Computed values

RbAgSnBi2 [Pnma] / r2SCAN / formation energy -0.2 eV per atom
YVCo3 [I-4m2, No. 119] / r2SCAN / formation energy 0.0 eV per atom
Ni2InGaO5 [P-1, No. 2] / r2SCAN+U / formation energy -1.7 eV per atom
BiNbSe4 [P3, No. 143] / r2SCAN+rVV10 / formation energy -0.7 eV per atom
TiCu3P2 [Pmn21, No. 31] / r2SCAN+rVV10 / formation energy -0.4 eV per atom
Ga3TiO6 [C2/m, No. 12] / r2SCAN+U / formation energy -2.4 eV per atom
LiCr2AlSi2 [P4mm] / r2SCAN / formation energy -0.1 eV per atom
Sr2CoSe4 [P21/c, No. 14] / r2SCAN / formation energy -1.4 eV per atom
NaScTe2 [P-3m1, No. 164] / r2SCAN / formation energy -1.4 eV per atom
BaNiTiO4 [P1, No. 1] / r2SCAN+U / formation energy -2.8 eV per atom
Ag2HfVO5 [Pna21, No. 33] / r2SCAN+U / formation energy -2.1 eV per atom
2H-tungsten sulfoselenide / r2SCAN+rVV10 / formation energy -0.8 eV per atom
NiTeSe5 [Immm, No. 71] / r2SCAN+rVV10 / formation energy 0.0 eV per atom
alpha-tin monoxide / r2SCAN+rVV10 / formation energy -1.4 eV per atom; vs experiment: formation enthalpy = -285.8 kJ/mol (romarchite)
SrCdI4 [Cmcm, No. 63] / r2SCAN+rVV10 / formation energy -1.3 eV per atom
gamma-cesium lead iodide / r2SCAN+rVV10 / formation energy -1.2 eV per atom; vs experiment: formation enthalpy = -538.9 kJ/mol (solution calorimetry in DMSO)